Computed values

trigonal NiCu3Mg2 intermetallic [No. 164]; HSE06; density of states within about 0.2 eV of the Fermi level 0.347 states/eV per atom
hexagonal ScTe (scandium telluride) [No. 194], +0.8% biaxial strain in the (0001) plane; PBEsol; volume 25 Å³/atom; vs measured: unstrained ScTe (P63/mmc): volume = 24.71 Å³/atom (293 K, diffraction)
monoclinic SnLa2TiO6 (tin lanthanum titanium oxide) [No. 14]; SevenNet-l3i5 (machine-learned potential); lowest optical phonon at the zone centre (negative if imaginary) -157.1 cm⁻¹
tetragonal CdAlInS4 (cadmium aluminum indium sulfide) [No. 82]; N12-SX; volume 25 Å³/atom
tetragonal Hf2Al intermetallic [No. 140], on the lattice of Hf2Si; r2SCAN+SOC; density of states within about 0.2 eV of the Fermi level 0.880 states/eV per atom
tetragonal KGaO2 (potassium gallium oxide) [No. 122]; HSE06; calculated band gap 4.8 eV
orthorhombic InS; WC; calculated smallest direct gap 1.460 eV; vs measured: smallest direct gap = 2.58 eV (orthorhombic, single crystal, 10 K, optical absorption)
tetragonal SrTaNO2 [No. 99]; PBEsol; formation energy -2.5 eV/atom
tetragonal Pt3Cd intermetallic [No. 123], on the lattice of Pt3Au; LDA; density of states within about 0.2 eV of the Fermi level 1.129 states/eV per atom; mean Fermi velocity 3.499 10⁵ m/s
tetragonal ScSbO4 [No. 88]; MACE-MPA-0 (machine-learned potential) (remark: doubtful: the cell is unstable against strain in DFT); elastic constant C11 243.1 GPa; elastic constant C12 199.5 GPa; elastic constant C13 71.11 GPa; elastic constant C33 215.0 GPa; elastic constant C44 -7.51 GPa
trigonal PtAl5 intermetallic [No. 164], on the lattice of NiAl5; HSE06; lowest optical phonon at the zone centre (negative if imaginary) 82.40 cm⁻¹
orthorhombic Ca2InNi2 intermetallic [No. 71]; BEEF-vdW; formation energy -0.3 eV/atom